Calculated properties

Crystal, Symmetry, System, Functional, Remark, Result, measured
KBeAsO4, "I-4, No. 82", -, r²SCAN, -, mean atomic volume 14 Å^3/atom, -
ThOs2Ge2(001) slab, "I4/mmm, No. 139", -, r²SCAN, -, surface energy 1.4 J/m², -
SiAs4Se8, "C2, No. 5", -, HSE06+D3, -, mean atomic volume 26 Å^3/atom, -
K2BaNb2O7, "I4/mmm, No. 139", -, r²SCAN, -, enthalpy of formation -2.9 eV atom⁻¹, -
CdSnP2 chalcopyrite(110) slab, -, slab: large, the study of adsorption in HSE06+D4 (starting from r2SCAN+rVV10's structures), -, E_ads of CO (HSE06+D4) -0.75 eV, -
ZnIn2TeS3, "P3m1, No. 156", -, r2SCAN+rVV10, -, bulk modulus K 41 GPa, -
Zr4SiAs, "Pmc2_1, No. 26", -, r²SCAN, -, volumetric mass density 6.52 g/cm^3; formation energy ΔE_cp relative to the most competing phases 68 meV/atom; energy of cohesion 5.91 eV atom⁻¹; DOS(E_F) 0.74 per eV per atom, -
Zr6Pb2O(201) slab, "P4/mnc, No. 128", -, r²SCAN, -, surface energy 1.4 J/m², -
La2AlTe, "Cmcm, No. 63", "neutral Al vacancy defect, Al-rich growth conditions", r²SCAN, -, defect formation energy 1.9 eV, -
rock-salt TiN, Fm-3m, -, r2SCANh, -, mean atomic volume 9 Å^3/atom, volume = 9.51 Å³/atom (diffraction)
Y3In2Ga3O12, "Ia-3d, No. 230", -, "HSE06 (on a learned potential's structures, which DFT didn't relax again where its forces were small, with any size correction from that potential's own relaxations, and in HSE06's lattice)", -, HSE06 3D percolation barrier for interstitial H migration 0.682 eV, -
Y4Co4Ga, "C2/m, No. 12", -, r2SCAN+rVV10, -, mean atomic volume 19 Å^3/atom, -
CaZn15Be16Se32, "I-4, No. 82", -, B3LYP, -, calculated band gap 3.7 eV, -
Cs15NaTa8I48, Cm, -, r2SCAN+rVV10, -, enthalpy of formation -1.1 eV atom⁻¹, -
CaRh2Ge2, "I4/mmm, No. 139", -, LDA, -, bulk modulus K 127 GPa, -
La2IrGe(20-1) slab, "P2_1/m, No. 11", -, r²SCAN, -, surface energy 0.8 J/m², -
TiRh2Be, "Fm-3m, No. 225", -, r²SCAN, -, bulk modulus K 222 GPa, -
La3InTe6, "Cmc2_1, No. 36", -, r2SCAN+rVV10, -, shear elastic modulus 18 GPa; E-modulus 46 GPa, -
CaLu2O4(201) slab, "Pnma, No. 62", -, r2SCAN+rVV10, may be polar, surface energy 1.6 J/m², -
BaAu3Bi3, "P6_3/m, No. 176", -, r²SCAN, -, shear elastic modulus 14 GPa; E-modulus 39 GPa, -
PbO, P4/nmm, -, HSE06, -, net magnetic moment μ 0.0 Bohr magnetons per atom, -
LaZrN2, "R-3m, No. 166", -, r2SCAN+rVV10, -, shear elastic modulus 120 GPa; E-modulus 299 GPa, -
TlAgTe, Pnma, (201) surface, r2SCAN+rVV10, -, surface energy 0.4 J/m², -
Ti3Nb2Ge3, "P6_3/mcm, No. 193", -, r2SCAN+rVV10, -, mean atomic volume 17 Å^3/atom, -